{"formula": "LuSbO4", "sg": "P-1", "xc": "r2SCAN", "atomic volume [Å³ per atom]": 12.1}
{"formula": "VFeB2", "sg": "Pmc21", "xc": "r2SCAN", "atomic volume [Å³ per atom]": 8.6}
{"formula": "CuAlPN3", "sg": "P21", "xc": "r²SCANh", "atomic volume [Å³ per atom]": 10.0}
{"formula": "GdPdAl2", "sg": "Cmcm", "xc": "PBE", "atomic volume [Å³ per atom]": 19.5}
{"formula": "TlInCl2", "sg": "R-3m", "xc": "r²SCAN+rVV10", "atomic volume [Å³ per atom]": 31.9}
{"formula": "Hf2NS2", "sg": "R-3m", "xc": "r²SCAN+rVV10", "atomic volume [Å³ per atom]": 17.1}
{"formula": "BiSbTeSe2", "sg": "R-3m", "xc": "r²SCAN+D4", "atomic volume [Å³ per atom]": 30.3}
{"formula": "MgBe(SO4)2", "sg": "P-4", "xc": "r2SCAN", "atomic volume [Å³ per atom]": 13.8}
{"formula": "FeF4", "sg": "I41md", "xc": "PBE", "atomic volume [Å³ per atom]": 13.4}
{"formula": "V6Co16Si7", "sg": "Fm-3m", "xc": "r2SCAN", "atomic volume [Å³ per atom]": 11.3}
{"formula": "CsVOF3", "sg": "P4bm", "xc": "r²SCAN+rVV10", "atomic volume [Å³ per atom]": 15.9, "measured": "CsVOF3 (Pbam): volume = 17.16 Å³/atom (150 K, diffraction)"}
{"formula": "ordered K0.5Na0.5Si4", "sg": "P2/m", "xc": "r²SCAN+rVV10", "atomic volume [Å³ per atom]": 23.9}
{"formula": "NiFe2F7", "sg": "C2", "xc": "r²SCAN+U", "atomic volume [Å³ per atom]": 11.9}
{"formula": "CsMnCrI6", "sg": "Cmcm", "xc": "r2SCAN", "atomic volume [Å³ per atom]": 44.8}
{"formula": "Zr2MnAl3", "sg": "P63/mmc", "xc": "r2SCAN", "atomic volume [Å³ per atom]": 17.5}
{"formula": "RbBeB3O6", "sg": "R3", "xc": "r²SCAN+rVV10", "atomic volume [Å³ per atom]": 12.2}
{"formula": "WSe2", "sg": "P31m", "xc": "PBE", "atomic volume [Å³ per atom]": 25.1, "measured": "WSe2 (P63/mmc): volume = 20.26 Å³/atom (diffraction)"}
{"formula": "MnFeSiN3", "sg": "P21", "xc": "r2SCAN", "atomic volume [Å³ per atom]": 10.8}
{"formula": "GdSc2Ge2", "sg": "I4/mmm", "xc": "r2SCAN", "atomic volume [Å³ per atom]": 22.2}
{"formula": "PbF4", "sg": "P4/mbm", "case": "no spin", "xc": "r2SCAN", "atomic volume [Å³ per atom]": 24.2, "measured": "PbF4 (I4/mmm): volume = 14.48 Å³/atom (diffraction)"}
{"formula": "Cu2Fe4S7", "sg": "C2", "xc": "r2SCAN", "atomic volume [Å³ per atom]": 19.1}
{"formula": "RbInTe2", "sg": "I4/mcm", "xc": "r2SCAN", "atomic volume [Å³ per atom]": 37.4}
{"formula": "CuCrO2", "sg": "P63/mmc", "xc": "r2SCAN", "atomic volume [Å³ per atom]": 10.8, "measured": "volume = 10.92 Å³/atom (diffraction)"}
{"formula": "GaAsO3", "sg": "R-3", "xc": "r2SCAN", "atomic volume [Å³ per atom]": 13.8}
{"formula": "SnNH", "sg": "P213", "xc": "vdW-DF3-opt2", "atomic volume [Å³ per atom]": 13.7}
{"formula": "K3AcBr6", "sg": "P-6m2", "xc": "r²SCAN0", "atomic volume [Å³ per atom]": 37.8}
{"formula": "SrNiSi3", "sg": "I4mm", "xc": "r2SCAN", "atomic volume [Å³ per atom]": 17.0}
{"formula": "TiHgB", "sg": "P-3m1", "xc": "PBE", "atomic volume [Å³ per atom]": 14.4}
{"formula": "Li4BiSe2I3", "sg": "R3m", "xc": "r²SCAN+D4", "atomic volume [Å³ per atom]": 28.8}
{"formula": "CoAl3O6", "sg": "R3", "xc": "r²SCAN+U", "atomic volume [Å³ per atom]": 8.5}
{"formula": "MgMn4Ni4Pt", "sg": "R-3m", "xc": "r2SCAN", "atomic volume [Å³ per atom]": 13.2}
{"formula": "Na2ZrS3", "sg": "C2/m", "xc": "rev-vdW-DF2", "atomic volume [Å³ per atom]": 21.0}